First-principles data

compound  space group  measured  theory  remark  formation enthalpy [eV per atom]
orthorhombic Al5AsTe4  Immm  -  HSE  -  -0.27
monoclinic BaAuSbSe3  P2_1/m  -  r2SCAN+SOC  doubtful: it includes the strain energy of another functional's geometry  -0.89
B2 ZrCo  Pm-3m  formation enthalpy -71.6 kJ/mol (298 K, direct synthesis calorimetry)  GGA-PBEsol  not the ground state  -0.27
orthorhombic Ba2VN3  Cmce  -  HSE  -  -1.19
orthorhombic ZrNbFe2P2  Pmn2_1  -  MS0  doubtful: it includes the strain energy of another functional's geometry  -0.86
tetragonal NaBGeO4  I-4  -  mBEEF  doubtful: it includes the strain energy of another functional's geometry  -2.28
trigonal Mg3Y2Au4  P-3m1  -  PET-OMat-S (machine-learned potential)  -  -0.69
Nb2WTiC4  R3m  -  r2SCAN+D3(BJ)  doubtful: it includes the strain energy of another functional's geometry  -0.61